Calculated properties

According to vdW-DF-cx, LaV2Si2C in No. 123 has a density of states within about 0.2 eV of the Fermi energy of 0.621 states/eV per atom.
According to r2SCAN meta-GGA, Ta2CrFeRu2 intermetallic in No. 12 (+4.5% uniaxial strain parallel to [100]) (remark: doubtful) has a density of states within about 0.2 eV of the Fermi energy of 1.099 states/eV per atom, a DOS spin polarization near E_F of -14.67 %, a largest local spin magnetic moment μ_spin of 2.579 μ_B, an elastic strain energy of 14.25 meV atom⁻¹ and a stress along the uniaxial loading direction (positive for tension) of 7.411 GPa.
According to GW (G0W0@HSE06), C16H2Br2F10N4 in No. 2 (pressurized to 6 GPa) has a calculated band-gap energy of 3.83 eV.
According to WC, PbGeSi4N8 in No. 6 has a calculated band-gap energy of 1.75 eV.
According to r2SCAN+D3(BJ), aluminum selenide (Al2Se3) in No. 109 has an effective mass of electrons of 0.34 m₀.
At the DFT (PBEsol) level, scandium cobalt arsenide (Sc2CoAs) in No. 38 shows a lowest optical phonon frequency at Γ (imaginary shown as negative) of 111.7 1/cm.
At the WC level, gold gallium telluride (Au2GaTe3) in No. 9 shows a density of states within about 0.4 eV of the Fermi energy of 0.374 states/eV per atom.
At the r2SCAN meta-GGA level, NbB2 in P6/mmm (on the lattice of WB2) shows a bulk modulus K of 362 GPa.
At the r2SCAN meta-GGA level, nickel zinc arsenide (NiZnAs) in No. 216 shows a density of states within about 0.2 eV of the Fermi energy of 0.433 states/eV per atom and a Fermi velocity averaged over the Fermi surface of 6.778 10⁵ m/s.
According to DFT-LDA, MgPd5Al4 intermetallic in No. 123 (-1% (100) biaxial strain) has a density of states within about 0.2 eV of the Fermi energy of 0.335 states/eV per atom.
According to LDA (VWN), L12 Fe3Ga in Pm-3m (-2.25% uniaxial strain along [111]) has a density of states within about 0.2 eV of the Fermi energy of 0.669 states/eV per atom, a Fermi velocity averaged over the Fermi surface of 2.551 10⁵ m/s, a DOS spin polarization near E_F of 5.75 % and a largest local spin magnetic moment μ_spin of 2.240 μ_B. Experiment gives unstrained Fe3Ga (Fm-3m) an ordered moment of 2.5 μB (for Fe).
According to HSE06+D3(BJ), HfSn4S4Se6 in No. 156 (+2% equibiaxial strain in (0001), other strain components zero) has a calculated minimum direct band gap of 1.732 eV and a median optical excitation energy of 5.402 eV.